When Ru<sub>2</sub>Co<sub>3</sub>PtAl<sub>6</sub> (space group P4/mmm) is calculated with TPSS, the magnetic moment is 0.05 μB/atom.
When Cs<sub>2</sub>AgBiCl<sub>6</sub> double perovskite (-2.25% biaxial strain parallel to (001)) is calculated with HSE06, the volume is 31.6 Å³/atom. Measurements on unstrained Cs2AgBiCl6 (Fm-3m) find a volume of 31.43 Å³/atom (293 K, diffraction).
We ran PBEsol on Cs2CdSbH (space group P21/m) (on the lattice of Cs2CdAsH) and found that its onset of strong absorption (10 per μm) is 1.619 eV, its reflectance at 589 nm is 30.19 %, its refractive index at 589 nm is 3.113, its extinction coefficient at 589 nm is 0.958, its refractive index at 193 nm is 1.121 and its extinction coefficient at 193 nm is 1.321.
We ran PBEsol on MgGeTeO<sub>6</sub> (space group P312) and found that its bulk modulus is 131 GPa.
We ran PBEsol on PbHg<sub>3</sub>S<sub>3</sub>Te (space group R3m) and found that its formation energy is -0.14 eV/atom.
We ran N12-SX on KNaMnH<sub>6</sub> (space group F-43m) and found that its electron effective mass is 1.77 m_e.
We ran r2SCAN on SrMgPt2Si2 (space group P-3m1) and found that its lattice constant a is 4.237 Å, its lattice constant c is 7.421 Å, its density is 8.037 g/cm³ and its mean distance to the nearest neighbour is 2.656 Å.
When PuGa (space group I4/mmm) is calculated with PBEsol, the lattice constant a is 6.227 Å, the lattice constant c is 8.448 Å, the density is 12.73 g/cm³ and the mean distance to the nearest neighbour is 2.847 Å.
We ran PBEsol on Sc<sub>4</sub>CoCu<sub>3</sub> (space group P4/mmm) (-3.6% biaxial strain parallel to (001)) and found that its strain normal to the (001) plane is 4.473 %.
When AgCuAlInS<sub>4</sub> (space group I-4) is calculated with r2SCAN, the shear modulus (Hill average) is 24.42 GPa, the Young's modulus (Hill average) is 66.01 GPa, the elastic constant C11 is 95.93 GPa, the elastic constant C12 is 68.01 GPa and the elastic constant C13 is 62.49 GPa.
When NbAu4 (space group R-3m) is calculated with r²SCAN+rVV10, the theoretical band gap is 0.00 eV.
We ran LDA on AsOF (space group P2<sub>1</sub>/c) (remark: doubtful: it includes the strain energy of another functional's geometry) and found that its energy relative to the P21 structure is -13.69 meV/atom.